DFT results

## yellow-phase RbSnI3 (Pnma)
r²SCAN results
ε_elec from r2SCAN: 6.13

## Ga3InZrHf9C6Sb (No. 156)
r²SCAN results
formation enthalpy: -0.83 eV atom⁻¹

## PbNi (No. 129)
r²SCAN results
remark: the magnetic order is undecided
maximum on-site magnetic moment: 0.79 Bohr magnetons
spontaneous magnetization: 0.00 T
unsigned degree of spin polarisation at EF: 0.00 %
E(lowest non-FM order) − E(FM): -2 meV per magnetic atom

## NaTi7V7O28S (No. 1)
r2SCAN+U results
net magnetic moment μ: 0.00 μB/atom

## AlCuSeS (No. 24)
a search for surface states (r2SCAN) results
remark: may differ on a face or cut of like energy
calculated energy range of the band gap covered by surface states: 0.00 eV
calculated extent of occupied surface states into the band gap: 0.00 eV
calculated extension of empty surface states into the gap from the conduction band edge: 0.00 eV

## Hf3Sc4N8 (No. 166)
r²SCAN results
ρ_calc: 7.59 g/cc
crystal binding energy relative to isolated atoms: 6.81 eV atom⁻¹
total DOS at the Fermi energy: 0.06 per eV per atom

## Pb13Cu2Pd11Zr13 (No. 146), neutral Zr vacancy, Zr-rich
r²SCAN results
formation energy E_f: 1.05 eV

## Os4Th3Si4 (No. 217)
r²SCAN results
formation enthalpy: -0.71 eV atom⁻¹

## Au2CaO2 (No. 141)
r2SCAN+rVV10 results
ρ_calc: 9.68 g/cc
formation energy with respect to competing phases: 289 meV/atom
crystal binding energy relative to isolated atoms: 4.29 eV atom⁻¹

## Ga2Zn13O16 (No. 139)
r²SCAN results
ρ_calc: 6.69 g/cc
formation energy with respect to competing phases: 111 meV/atom
crystal binding energy relative to isolated atoms: 3.85 eV atom⁻¹

## Sb3AsI12Br8Cl24 (No. 2)
DD-r2SCANH with spin-orbit coupling results
calculated bandgap: 2.41 eV

## Bi2MgTe4 (Fd-3m), neutral Mg vacancy
r2SCAN+rVV10 results
total magnetic moment difference (cell with one vacancy minus perfect cell): 0.00 Bohr magnetons

## monoclinic wolframite scandium niobate
HSE06 results
calculated minimum vertical gap between the valence and conduction bands: 5.22 eV
bandgap calculated with spin–orbit coupling (SOC): 5.20 eV
ρ_calc: 4.83 g/cc
formation energy with respect to competing phases: -51 meV/atom
lab value: band gap = 4.8 eV (monoclinic wolframite-type, powder, UV-vis diffuse reflectance)

## V5La4Pb8S22 (No. 2)
r2SCAN+rVV10 results
maximum on-site magnetic moment: 1.55 Bohr magnetons
spontaneous magnetization: 0.00 T
E(lowest non-FM order) − E(FM): -4 meV per magnetic atom

## Ti15TeO32 (No. 1)
r²SCAN results
compression modulus: 181 GPa

## Ir7Li4As6 (No. 229)
r²SCAN results
calculated bandgap: 0.00 eV

## NbNiPt2 (I4/mmm), (112) surface
RPBE results
hydrogen adsorption energy calculated with the RPBE functional: -0.36 eV

## NbBa3NaO6 (No. 167)
derived from HSE06, and from the study of self-trapping (r2SCAN, with the carrier's self-interaction removed) results
calculated band-gap energy reduced by the depth of the small hole polaron level: 2.72 eV

## Hf9PdZn3Pb (Amm2)
r2SCAN+rVV10 results
net magnetic moment μ: 0.00 μB/atom

## MoTeSe (P321), (0001) surface
r2SCAN+rVV10 results
surface energy σ: 0.15 J/m2

## TiNa4TeSe3 (No. 4), (110) surface
r2SCAN+rVV10 results
surface energy σ: 0.37 J/m2

## GaIn3Pt4Nb4 (No. 215), (310) surface
PBEsol results
surface energy σ: 2.23 J/m2

## Ga7Ir8Mg (No. 221), neutral Ir vacancy, Ir-rich
r²SCAN results
formation energy E_f: 0.39 eV

## Pt3Re (No. 166)
r²SCAN results
ρ_calc: 21.26 g/cc
formation energy with respect to competing phases: 56 meV/atom
crystal binding energy relative to isolated atoms: 6.23 eV atom⁻¹
total DOS at the Fermi energy: 1.04 per eV per atom